Calculated properties

compound; space group; case; theory; remark; result; expt.
Sb2AlP2As; P3m1, No. 156; on the lattice of In2AlP2As; LAK; -; electronic density of states near the Fermi level (within about 0.2 eV) 0.297 states/eV per atom; -
KAlZr2O6; Fm-3m, No. 225; -; DFT-r2SCAN; -; calculated E_gap 0.00 eV; -
Ni5V2Ge5; Cmcm, No. 63; -; DFT-PBE; -; formation enthalpy -0.17 eV/atom; -
La2TiFeO6; P4/mmm, No. 123; at 5 GPa; DFT-r2SCAN; -; "electronic DOS g(E_F) 0.314 states/eV per atom; spin polarization near E_F -43.22 %"; -
Hf2Nb3N5; R-3m, No. 166; -; DFT-PBEsol; -; electronic density of states near the Fermi level (within about 0.2 eV) 0.399 states/eV per atom; -
ordered PbHf0.5Ti0.5O3; P4mm, No. 99; -; DFT-PBEsol; -; "calculated density 9.215 g/cm³; mean nearest-neighbour distance 2.045 Å; lattice parameter along the a axis 5.630 Å; lattice parameter c 4.188 Å; mean distance d_avg of the 6 nearest atoms from the Hf site 2.075 Å"; -
SrNiAs; P2_13, No. 198; -; DFT-PBE; -; largest local magnetic moment (spin contribution) 0.000 μ_B; -
ordered Sn0.5Si0.5C; P-4m2, No. 115; +1% biaxial strain in the (100) plane; PET-OMat-S (machine-learned potential); -; V/N 13.4 Å³ per atom; -
Ba2ScNbO6; P4/mmm, No. 123; +1% uniaxial strain along [110]; DFT-r2SCAN; -; calculated minimum vertical band gap 1.005 eV; -
wurtzite ZnTe; P63mc; +1.6% biaxial strain in the (0001) plane; DFT-PBE; without LO-TO splitting; highest optical phonon frequency at Γ 166 cm^-1; unstrained ZnTe (zinc blende, F-43m): highest zone-centre phonon = 177 cm⁻¹ (single crystal, 300 K, off-resonance Raman)
hcp Mg; -; -2.4% biaxial strain in the (11-20) plane; MEAM (force field); -; "E_strain 5.825 meV atom⁻¹; ⟨σ_∥⟩ (tension positive) -1.677 GPa"; -
Lu2CoIn3; P6_3/mmc, No. 194; +2.4% uniaxial strain along [0001]; DFT-PBEsol; -; "lattice parameter along the a axis 5.716 Å; lattice parameter c 8.855 Å; calculated density 9.987 g/cm³; mean nearest-neighbour distance 2.891 Å; minimum first-shell distance around In 2.752 Å; longest center-to-vertex distance in the In coordination polyhedron 3.341 Å"; -
Mg3Sb2; P-3m1, No. 164; -1% biaxial strain in the (10-10) plane; SevenNet-0+D3(BJ) (machine-learned potential); -; lowest zone-center optical phonon frequency (negative if imaginary) 77.57 cm^-1; -
MnFePt6; Fm-3m; -; PET-OMat-S (machine-learned potential); -; lowest zone-center optical phonon frequency (negative if imaginary) 59.89 cm^-1; -
defect chalcopyrite HgIn2Te4; I-4; -; DFT-PBEsol; -; "calculated density 6.510 g/cm³; mean nearest-neighbour distance 2.812 Å; lattice parameter along the a axis 6.225 Å; lattice parameter c 12.38 Å; mean distance d_avg of the 4 nearest atoms from the In site 2.814 Å"; density = 6.3 g/cm³ (defect chalcopyrite, structure assignment uncertain), a = 6.186, c = 12.37 Å (defect chalcopyrite, 298 K, structure assignment marked uncertain)
SiGe; P21/m; +1.2% biaxial strain in the (001) plane; GFN1-xTB (tight binding); doubtful: the gap is so narrow that the bands may be inverted; reciprocal of the direction-averaged inverse hole effective mass 0.173 m0; -
Al2O3; R-3, No. 148; +2% uniaxial strain along [0001]; rigid-ion Morse (force field); -; "E_strain 3.476 meV atom⁻¹; σ (uniaxial, tension positive) 6.425 GPa"; -
hexagonal LaCl3; -; -; DFT-PBEsol; -; V/N 25.7 Å³ per atom; -
CuAu-ordered Ga0.5Al0.5N; -; +2% biaxial strain in the (001) plane, other dimensions held; MACE-MPA-0+D3(BJ) (machine-learned potential); -; lowest zone-center optical phonon frequency (negative if imaginary) 247.1 cm^-1; -
BaLaCuBO5; P4bm, No. 100; +1.5% shear strain between [001] and [100]; DFT-r2SCAN; -; "mean nearest-neighbour distance 1.856 Å; minimum first-shell distance around O 1.382 Å; longest center-to-vertex distance in the O coordination polyhedron 1.984 Å"; -
ordered W0.5Mo0.5; Cmme, No. 67; +2% biaxial strain in the (010) plane; MACE-MPA-0 (machine-learned potential); -; lowest zone-center optical phonon frequency (negative if imaginary) 88.77 cm^-1; -
Pb3Hg2Se5; C2/m; -; DFT-r2SCAN; -; mean distance d_avg of the 6 nearest atoms from the Se site 3.008 Å; -
chalcopyrite-type ZnSiP2; -; on the lattice of ZnGeP2; DFT-PBEsol; -; "mean nearest-neighbour distance 2.315 Å; mean distance d_avg of the 4 nearest atoms from the Si site 2.290 Å"; -
AgCuAl2; P-3m1, No. 164; -; DFT-r2SCAN; -; "electronic density of states near the Fermi level (within about 0.2 eV) 0.365 states/eV per atom; mean carrier speed at the Fermi energy 10.42 10⁵ m/s"; -
Nb3WSi2; C2, No. 5; -; AM05; -; calculated E_gap 0.00 eV; -
ordered Sc0.75Al0.25N; Pm-3m, No. 221; -; PET-OMAD-S (machine-learned potential); -; "Voigt–Reuss–Hill shear modulus 167.2 GPa; aggregate Young's modulus Y (VRH) 398.2 GPa; elastic constant C11 418.6 GPa; elastic constant C12 112.2 GPa; elastic constant C44 177.3 GPa; ν (Hill average) 0.190"; -
AuGaTe2; P3m1, No. 156; -; DFT-PBE; -; V/N 32.2 Å³ per atom; -
Hf3Se5Te; -; ultrathin sheet, +1.6% uniaxial strain along a shortest lattice vector; HSE06@PBE; -; calculated E_gap 1.22 eV; -
ilmenite TiFeO3; R-3, No. 148; -; DFT-PBE; -; net magnetic moment μ 0.80 μB per atom; -
TbNi9In2; P4/mbm, No. 127; -; DFT-PBE; -; formation enthalpy -0.22 eV/atom; -
LiAuClI; Pmm2; -; PBE+D3(BJ); -; V/N 26.2 Å³ per atom; -
rock-salt CaS; Fm-3m, No. 225; -; DFT-PBEsol; -; "ν (Hill average) 0.222; isotropic aggregate V_P 6.631 km/s; shear sound speed (polycrystalline) 3.963 km/s; Debye temperature (elastic) 463.6 K"; -